First-principles data

## Sr5La6Nb4O24 in C2/c, no. 15
DFT (r2SCAN) results
volume: 14 Å³/atom

## TiO(SeO4) in C2/c, no. 15
DFT (r2SCAN) results
volume: 13 Å³/atom

## NaAgInCl6 in P312, no. 149
r2SCAN+rVV10 results
volume: 24 Å³/atom

## Fe2Te4O11 in P21/c, no. 14
r2SCAN+U results
volume: 14 Å³/atom
measured: volume 14.27 Å³/atom (diffraction)

## LaPd5Sn2 in Immm, no. 71
DFT (r2SCAN) results
volume: 20 Å³/atom

## TaNiRhZn in F-43m, no. 216
DFT (r2SCAN) results
volume: 14 Å³/atom

## FePa2S6 in P21/c
DFT (r2SCAN) results
volume: 20 Å³/atom

## Cs4Ca3PuCl12 in Im-3m, no. 229
r2SCAN+rVV10 results
volume: 32 Å³/atom

## Ti3Mn4P4 in Immm, no. 71
DFT (r2SCAN) results
volume: 13 Å³/atom

## La2Ni4AgSn3 in P-4m2, no. 115
DFT (r2SCAN) results
volume: 20 Å³/atom

## Sc2Ni in C2/m
DFT (r2SCAN) results
volume: 19 Å³/atom

## SrCa2AgN in P4/mmm, no. 123
r2SCAN+rVV10 results
volume: 24 Å³/atom